DFT results

r2SCAN run on hexagonal Hf2Fe3Sn(10-10) in P63/mmc, 13.1 Å thick film finished: work function = 3.9 eV
HSE06 run on BaMgCu in P4/nmm (remark: doubtful: it includes the strain energy of another functional's geometry) finished: formation energy = 0.0 eV per atom
r2SCAN run on O3-NaCoO2 in R-3m, (11-20) surface, 5.8 Å film (remark: doubtful: the run may have ended in a false, metastable or unconverged electronic or spin state) finished: net magnetic moment = 1.0 μB per atom
HSE06 run on NaLaSe2 in R-3m, (10-10) surface, 12.5 Å film finished: calculated smallest direct gap = 2.616 eV
HSE06+D3(BJ) run on trigonal Sn5S4Se6 in P3m1, indium atom occupying a tin lattice site (In_Sn) (site 4 of 5), 1 in every 15 substituted finished: calculated widest gap near the Fermi level = 1.118 eV, calculated gap between filled and empty levels = 0.000 eV [measured: undoped SnS0.8Se1.2 (alloy, P-3m1): band gap 1.53 eV (300 K, piezoreflectance)]
HSE06 run on monoclinic Cu2CdSnSTe3 in Cm finished: calculated gap between filled and empty levels = 0.769 eV
PBEsol run on monoclinic Au3Sn2Bi in P21/m finished: calculated band gap = 0.0 eV
PBEsol run on tetragonal RaAgPoF(100) in P4/nmm, 9.4 Å thick film finished: electron affinity = 2.9 eV
PBEsol run on cubic Zn5NiSe8 in F-43m finished: density of states within about 0.4 eV of the Fermi level = 0.692 states/eV per atom
PBEsol run on orthorhombic MgFeAlO4 in Imma (remark: not the ground state) finished: volume = 10 Å³ per atom
vdW-DF-cx run on cubic PtGeTe in P213 finished: calculated band gap = 0.2 eV
PBEsol run on tetragonal CeCoSi in P4/nmm finished: lattice constant a = 3.951 Å, lattice constant c = 6.685 Å [measured: a = 4.054, c = 6.978 Å (tetragonal CeFeSi type, powder X-ray diffraction)]